monoclinic Mg$_2$CdZnO$_4$ (Pm, no. 6), +3.38% shear strain between [001] and [010] by r2SCAN (remark: doubtful) => reciprocal of the direction-averaged inverse hole effective mass 0.897 m_e
PbZrO2Se (P4/mmm), at 2.5 GPa by GLLB-SC => calculated E$_g$ (direct) 1.865 eV
trigonal CaIn$_2$Si$_2$O$_8$ (P-3c1, no. 165) by vdW-DF-cx (remark: doubtful) => reciprocal of the direction-averaged inverse hole effective mass 3.334 m_e
tetragonal SrAg$_2$Al$_2$ (I4/mmm, no. 139) by revPBE => volume 23.4 Å^3/atom
tetragonal PbSnO$_2$ (P4mm, no. 99), +1% uniaxial strain along [001] by PBE+D3 (remark: doubtful) => reciprocal of the direction-averaged inverse hole effective mass 2.178 m_e
cubic perovskite lead metastannate by PBE => heat of formation -1.14 eV atom⁻¹
demicheleite-(I) (bismuth sulfoiodide) by LDA (remark: doubtful) => reciprocal of the direction-averaged inverse hole effective mass 0.503 m_e
ilmenite magnesium metastannate by GLLB-SC => m$_e$* 0.37 m_e
tetragonal VNbN$_2$ (P4/mmm, no. 123) by HSE06 => maximum site-projected spin moment 1.862 μB
trigonal Mo$_2$Se$_3$Te (P3m1, no. 156), +2.4% biaxial strain in the (0001) plane by PBE+D3(BJ) => lattice parameter along the a axis 3.411 Å, c-axis lattice parameter 12.83 Å, volumetric mass density 7.143 g/cm³, nearest-neighbor distance averaged over all atoms 2.579 Å, shortest Te–X distance (X in the first shell) 2.713 Å, maximum first-shell bond length around tellurium 2.713 Å
hexagonal Co$_2$AgAu (P-6m2, no. 187), +2.25% uniaxial strain along [1-100] by r2SCAN => near-Fermi-level density of states (DOS, window half-width ≈ 0.2 eV) 0.647 states/eV per atom, spin polarization P close to the Fermi level -57.50 %, maximum site-projected spin moment 2.049 μB
orthorhombic Ce$_2$SnS$_5$ (Pbam, no. 55) by r2SCAN => net magnetization 0.22 μB per atom
hexagonal MoSeTe (P-6m2, no. 187) by r2SCAN+D3(BJ) (remark: without LO-TO splitting) => ω$_{max}$(Γ) 342 cm^-1
monoclinic In$_4$NPAs$_2$ (Cm, no. 8), +2.4% biaxial strain in the (001) plane by PBEsol => maximum first-shell bond length around arsenic 2.685 Å, perpendicular strain ε$_⊥$ along the (001) normal -2.621 %
monoclinic WTi$_3$Si$_4$ (Pm, no. 6) by PET-OMat-S (machine-learned potential) => heat of formation -0.59 eV atom⁻¹
orthorhombic Sn$_3$SiO$_8$ (Immm, no. 71) by PBE => B$_0$ 175 GPa
tetragonal Sn$_3$Zn$_2$S$_5$ (I4/mmm, no. 139) by LDA => volume 20.7 Å^3/atom
CaF2 (Fm-3m), +2% uniaxial strain along [001] by PBEsol => volume 13.5 Å^3/atom [observed: unstrained CaF2 (Fm-3m): volume 13.59 Å³/atom (diffraction)]
tetragonal lithium antimonide (P4/mmm, no. 123) by PBEsol => heat of formation -0.46 eV atom⁻¹
hexagonal InGaTe$_2$ (P-6m2, no. 187), -0.8% biaxial strain in the (0001) plane by PBE+D3(BJ) => perpendicular strain ε$_⊥$ along the (0001) normal 0.445 %
trigonal Zn$_2$SSe (P3m1, no. 156), +2% uniaxial strain along [11-20] by LDA => calculated E$_g$ (direct) 1.438 eV
trigonal ZrSnS$_4$ (P-3m1, no. 164) by HSE06@PBE => calculated E$_g$ (direct) 2.597 eV
trigonal magnesium germanium nitride (P3m1, no. 156), -2.25% biaxial strain in the (0001) plane by PBE+D3(BJ) => volume 11.6 Å^3/atom
orthorhombic HfTi$_2$VO$_8$ (Pmmm, no. 47), -1% uniaxial strain along [001] by PBEsol => near-Fermi-level density of states (DOS, window half-width ≈ 0.4 eV) 0.234 states/eV per atom, spin polarization P close to the Fermi level 92.68 %, maximum site-projected spin moment 0.995 μB, E(ε) − E(0) 1.473 meV atom⁻¹, applied uniaxial stress (σ > 0 for tension) -4.175 GPa
monoclinic Mg$_3$Zn$_3$SSe$_5$ (Cm, no. 8) by PBE => calculated energy gap 1.62 eV
ThAs (Pm-3m) by r2SCAN+D3(BJ)-ATM => near-Fermi-level density of states (DOS, window half-width ≈ 0.2 eV) 0.773 states/eV per atom, Fermi velocity averaged over the Fermi surface 4.866 10⁵ m/s
monoclinic VCuI$_2$H (P2/m, no. 10), on the lattice of VCuI2F by PBEsol => nearest-neighbor distance averaged over all atoms 2.418 Å, mean distance between the hydrogen site and the 2 closest atoms 1.982 Å
monoclinic ScGa$_2$AlN$_4$ (Pm, no. 6), +1% uniaxial strain along [010] by revPBE (remark: doubtful) => reciprocal of the direction-averaged inverse hole effective mass 4.629 m_e
trigonal Te$_2$MoO$_9$ (P-3m1, no. 164) by PET-OMat-S (machine-learned potential) => elastic stiffness constant C$_{44}$ 190.8 GPa
BaCoAgIn2 (I4mm) by LAK (remark: doubtful) => net magnetization 0.40 μB per atom
δ-tungsten mononitride (P-6m2, no. 187), -1% biaxial strain in the (11-20) plane by CHGNet 0.3.0 (machine-learned potential) => lowest zone-center optical phonon frequency (negative if imaginary) 226.3 cm^-1
In5GaP5Sb (P3m1), on the lattice of In5GaAs5Sb by PET-MAD-S 1.6 (machine-learned potential) => elastic stiffness constant C$_{44}$ 25.58 GPa, VRH Poisson's ratio 0.223, longitudinal wave velocity of the polycrystalline aggregate 4.242 km/s, transverse sound velocity v$_t$ of the polycrystalline aggregate 2.532 km/s, Debye temperature Θ$_D$ from the average sound velocity 273.1 K